crystal & symmetry & functional & remark & E$_{form}$ [eV atom⁻¹] & experiment \\
\hline
trigonal Hf$_{2}$SnS$_{3}$Se$_{3}$ & P3m1, no. 156 & r2SCAN+D3(BJ) & - & -1.29 & - \\
orthorhombic Ag$_{2}$CuAl & Pmmm, no. 47 & r2SCAN meta-GGA & - & 0.01 & - \\
monoclinic KRbAl$_{2}$Te$_{4}$ & P2/m, no. 10 & r2SCAN meta-GGA & - & -0.93 & - \\
CsMg4P3 & P4/mmm & DFT (PBEsol) & - & -0.66 & - \\
rhombohedral ordered CdSe$_{0.2}$Te$_{0.8}$ & R3m, no. 160 & vdW-DF3-opt2 & doubtful: it includes the strain energy of another functional's geometry & -0.40 & - \\
tetragonal AuNi$_{2}$In & I$\bar{4}$m2, no. 119 & BEEF-vdW & - & -0.03 & - \\
cubic Li$_{3}$SeO$_{4}$F & P$\bar{4}$3m, no. 215 & SevenNet-0 (machine-learned potential) & - & -1.68 & - \\
rhombohedral Mg$_{6}$ZnSe$_{3}$Te$_{4}$ & R3m, no. 160 & DFT (PBEsol) & - & -0.91 & - \\
AlFeO3 & Amm2 & optB88-vdW & not the ground state; doubtful: it includes the strain energy of another functional's geometry & -2.13 & - \\
monoclinic MgCd$_{2}$Te$_{3}$ & Pm, no. 6 & mBEEF & - & -0.71 & - \\
HfTiMoZn & P4mm & DFT (PBEsol) & - & -0.19 & - \\
trigonal Ti$_{2}$TaC$_{3}$ & P$\bar{3}$m1, no. 164 & DFT (PBEsol) & - & -0.89 & - \\
tetragonal LaAg$_{5}$F$_{8}$ & I$\bar{4}$m2, no. 119 & r2SCAN+rVV10+SOC & doubtful: it includes the strain energy of another functional's geometry & -2.07 & - \\
L12 YAl$_{3}$ & Pm$\bar{3}$m, no. 221 & mBEEF & - & -0.44 & YAl3 (P63/mmc): formation enthalpy = -185.6 kJ/mol (Calvet calorimetry) \\
hexagonal Sc$_{2}$ZnAl$_{3}$ & P6$_{3}$/mmc, no. 194 & DFT (PBEsol) & - & -0.47 & - \\
orthorhombic ScSO & Cmce, no. 64 & DFT-LDA & doubtful: it includes the strain energy of another functional's geometry & -2.76 & - \\